DFT results

KZnP (space group P-6m2) / r2SCAN+rVV10 / volume: 23.8 Å³ per atom; vs lab value: KZnP (P63/mmc): volume = 24.48 Å³/atom (diffraction)
Cd₂GeSe₄ (space group I4̄2m, No. 121) / r2SCAN+rVV10 / volume: 27.9 Å³ per atom
NbAsO4 (space group C2/c) / r2SCAN / volume: 13.2 Å³ per atom
MgHCl (space group P4/nmm, No. 129) / rev-vdW-DF2 / volume: 14.3 Å³ per atom
TiP₂S₇ (space group C2, No. 5) / r2SCAN+rVV10 / volume: 25.0 Å³ per atom
VSb (space group Cmcm, No. 63) / r2SCAN+rVV10 / volume: 20.8 Å³ per atom
Lu₃Nb₂C₅ (space group R3̄m, No. 166) / r2SCAN / volume: 12.9 Å³ per atom
Li2SiN2 (space group Ibam) / r2SCAN / volume: 9.6 Å³ per atom